SnGeSi2O8 (Cmm2, no. 35), uniaxially strained by -1% along [100] | HSE06@PBE | calculated energy band gap 4.05 eV
WO2, sheet | hybrid DFT (HSE06) | calculated energy band gap 1.97 eV
LiLu4InS8 (F-43m) | optB88-vdW | calculated energy band gap 0.54 eV
CdSnO2 (P4mm) | vdW-DF-cx (remark: doubtful: it relaxed to a cell whose proportions differ from the given one's by over 8%) | calculated energy band gap 0.61 eV
PdAs2 (C2/c) | DFT-PBE | calculated energy band gap 0.37 eV
Ge2ScGa3S8 (C222, no. 21) | DFT-PBEsol | calculated energy band gap 0.00 eV
Cd3ZnLi4As4 (P-43m, no. 215), pressurized to 2 GPa | PBE+D3 | calculated energy band gap 0.28 eV
PbZrO3 (Amm2), -1% biaxial strain in the (001) plane | HSE06@PBE | calculated energy band gap 3.73 eV
Bi2Fe2Rb (I4/mmm, no. 139), FM | DFT (r2SCAN) | calculated energy band gap 0.00 eV
CrN (I4/mmm, no. 139), (100) plane strained biaxially by -1.2% | DFT-PBEsol | calculated energy band gap 0.00 eV
wurtzite-stannite CdCu2GeS4 (Pmn21, no. 31) | PBE0 | calculated energy band gap 2.45 eV; vs lab value: band gap = 2.05 eV (orthorhombic wurtzite-like, quoted from earlier experiment)
Ag3InO2 (R-3m, no. 166), pressurized to 7.5 GPa | optB86b-vdW | calculated energy band gap 0.00 eV